At the DFT-PBEsol level, AlB2-type lutetium diboride shows an atomic volume of 10.9 Å³ per atom. In the lab, it shows a volume of 11.26 Å³/atom (diffraction). At the AM05 level, NiB (nickel monoboride) (space group Cmcm, orthorhombic) (under biaxial strain of -2.4% in the (100) plane) shows an atomic volume of 7.7 Å³ per atom. In experiments on unstrained NiB (Cmcm), the volume is 8.02 Å³/atom (diffraction). According to PBE+D2, zinc-blende BP (space group F-43m) has an atomic volume of 11.5 Å³ per atom. In experiments on it, the volume is 11.77 Å³/atom (diffraction). At the EAM (force field) level, TaW7 (space group Im-3m) shows an atomic volume of 16.1 Å³ per atom. At the DFT-PBEsol level, Hg4TeSe3 (space group P-43m) shows an atomic volume of 30.4 Å³ per atom. At the r²SCAN+D4 level, KI (potassium iodide) (space group Fm-3m, cubic) shows an atomic volume of 43.9 Å³ per atom. As measured, it has a volume of 43.78 Å³/atom (diffraction). According to EAM (force field), V (vanadium) (space group Im-3m, cubic) (at a pressure of 12 GPa) has an atomic volume of 13.1 Å³ per atom. When V (Im-3m) at ambient pressure is measured, the volume is 13.88 Å³/atom (diffraction). At the MACE-MPA-0 (machine-learned potential) level, rhombohedral aluminum carbide shows an atomic volume of 11.6 Å³ per atom. As measured, it has a volume of 11.42 Å³/atom (diffraction). According to DFT-PBEsol, tetragonal barium tungstate has an atomic volume of 16.4 Å³ per atom. According to MACE-MPA-0 (machine-learned potential), TiAg3 (space group P4/mmm, tetragonal) has an atomic volume of 17.7 Å³ per atom. According to PET-OMAD-S (machine-learned potential), Cu3Al (space group Pm-3n, cubic) has an atomic volume of 12.1 Å³ per atom. At the DFT-PBEsol level, SrGaGeH (space group P3m1, trigonal) shows an atomic volume of 18.5 Å³ per atom.